First-principles data

crystal & space group & case & functional & remark & result & experiment \\
\hline
Al2Ga4P3Sb3 & Cm, #8 & - & MVS & - & calculated largest energy gap near the Fermi level 1.336 eV; calculated energy gap between occupied and unoccupied states 1.336 eV & - \\
Y3CuSnSeS6 & P1 & middle pair & DD-r2SCANH+SOC & - & calculated largest energy gap near the Fermi level 2.744 eV; calculated energy gap between occupied and unoccupied states 2.744 eV & - \\
ScNaP2S6 & Fdd2, #43 & substitutional Hf on the Sc site (Hf_Sc), sublattice concentration 1/4 & HSE06 hybrid DFT & - & calculated largest energy gap near the Fermi level 2.683 eV; calculated energy gap between occupied and unoccupied states 0.950 eV; total spin moment per cell 1 Bohr magnetons; maximum local spin moment 0.399 Bohr magnetons & - \\
ordered AgIn0.5Ga0.5Te2 & I-42m, #121 & substitutional Al on the In site (Al_In), sublattice concentration 1/4 & HISS & - & calculated largest energy gap near the Fermi level 1.063 eV; calculated energy gap between occupied and unoccupied states 1.063 eV & AgIn0.5Ga0.5Te2 (alloy, I-42d): band gap = 1.16 eV (film, 295 K, optical absorption edge) \\
ordered In0.25Ga0.25Al0.5N & I-42m, #121 & substitutional Mg on the Al site (Mg_Al), sublattice concentration 1/8 & SOGGA & - & calculated largest energy gap near the Fermi level 1.760 eV; calculated energy gap between occupied and unoccupied states 0.000 eV & - \\
Pb7S2Se5 & C2/m, #12 & - & rev-vdW-DF2 & - & calculated largest energy gap near the Fermi level 0.380 eV; calculated energy gap between occupied and unoccupied states 0.380 eV & - \\
epsilon-MoO3 & - & substitutional Si on the O site (Si_O) (site 3 of 3), sublattice concentration 1/24 & BEEF-vdW & doubtful & calculated largest energy gap near the Fermi level 0.588 eV & undoped MoO3 (Pnma): band gap = 2.9 eV \\
AgMg2O6I & R3, #146 & substitutional Cd on the Ag site (Cd_Ag), sublattice concentration 1/4 & HSE06 hybrid DFT & doubtful & calculated largest energy gap near the Fermi level 1.647 eV & - \\
AgBS2 & R3c, #161 & substitutional As on the S site (As_S) (4-fold site), sublattice concentration 1/12 & DFT-LDA & - & calculated largest energy gap near the Fermi level 1.467 eV; calculated energy gap between occupied and unoccupied states 0.000 eV & - \\
GaNbO4 & I41md & - & GW (G0W0@r2SCAN) & - & calculated largest energy gap near the Fermi level 3.433 eV; calculated energy gap between occupied and unoccupied states 3.433 eV & - \\
BiBr & P-1, #2 & - & HSE06+D3(BJ) & - & calculated largest energy gap near the Fermi level 0.992 eV; calculated energy gap between occupied and unoccupied states 0.992 eV & BiBr (C2/m): band gap = 0.26 eV (4.2 K, scanning tunnelling spectroscopy away from step edges) \\
LaTiNbO6 & C2 & N substituting for O (site 2 of 6), 1 in 24 & HSEsol & - & calculated largest energy gap near the Fermi level 2.389 eV; calculated energy gap between occupied and unoccupied states 1.879 eV; total spin moment per cell 1 Bohr magnetons; maximum local spin moment 0.669 Bohr magnetons & - \\
HgCa2I4 & R-3m, #166 & neutral missing Hg atom (V_Hg), 28-atom supercell & GW (G0W0@r2SCAN) & - & calculated largest energy gap near the Fermi level 5.502 eV; calculated energy gap between occupied and unoccupied states 5.502 eV & - \\
LaKGeS4 & P21, #4 & neutral Ge on the S site (Ge_S) (site 3 of 4), 28-atom supercell & mBEEF & - & calculated largest energy gap near the Fermi level 0.983 eV; calculated energy gap between occupied and unoccupied states 0.438 eV & undoped LaKGeS4 (monoclinic, P21): band gap = 3.4 eV \\
LiBaAlF6 & P312 & neutral Ne interstitial, 27-atom cell & DFT (PBEsol) & - & calculated largest energy gap near the Fermi level 7.247 eV; calculated energy gap between occupied and unoccupied states 7.247 eV & - \\
Ga4NPAs2 & P-4m2, #115 & neutral N self-interstitial (N_i), 32-atom supercell & evGW0@r2SCAN & - & calculated largest energy gap near the Fermi level 0.777 eV; calculated energy gap between occupied and unoccupied states 0.777 eV & - \\
Fe3Na3Se6HO23 & P1, #1 & - & PBE0 & - & calculated largest energy gap near the Fermi level 1.901 eV; calculated energy gap between occupied and unoccupied states 1.037 eV; maximum local spin moment 4.175 Bohr magnetons & - \\
GaAgTe2 & P-4m2, #115 & - & HSE06 hybrid DFT & - & calculated largest energy gap near the Fermi level 0.517 eV; calculated energy gap between occupied and unoccupied states 0.517 eV & GaAgTe2 (chalcopyrite, I-42d): band gap = 1.32 eV (298 K, direct) \\
Ti2GeO6 & P42/mnm, #136 & - & HSE06 hybrid DFT & - & calculated largest energy gap near the Fermi level 3.016 eV; calculated energy gap between occupied and unoccupied states 3.016 eV & - \\
Sn6SiO8 & I-4m2, #119 & substitutional Se on the Sn site (Se_Sn), sublattice concentration 1/12 & PBE0 & - & calculated largest energy gap near the Fermi level 2.455 eV; calculated energy gap between occupied and unoccupied states 2.455 eV & - \\
Ag2CaSe2 & P-3m1, #164 & substitutional Zn on the Ag site (Zn_Ag), sublattice concentration 1/12 & MS2 & - & calculated largest energy gap near the Fermi level 0.767 eV; calculated energy gap between occupied and unoccupied states 0.000 eV & - \\
CdHgMgTe3 & P3m1, #156 & - & PBE0 & - & calculated largest energy gap near the Fermi level 1.671 eV; calculated energy gap between occupied and unoccupied states 1.671 eV & - \\
AgKRbP & Amm2, #38 & substitutional Sr on the Rb site (Sr_Rb), sublattice concentration 1/8 & HSE06 hybrid DFT & - & calculated largest energy gap near the Fermi level 1.698 eV; calculated energy gap between occupied and unoccupied states 0.000 eV & - \\
zircon-type VScO4 & I41/amd, #141 & substitutional Nb on the Sc site (Nb_Sc), sublattice concentration 1/6 & HSE06 hybrid DFT & - & calculated largest energy gap near the Fermi level 3.626 eV; calculated energy gap between occupied and unoccupied states 0.371 eV & undoped VScO4 (I41/amd): optical gap = 3.49 eV (77 K, lowest band of the luminescence excitation spectrum) \\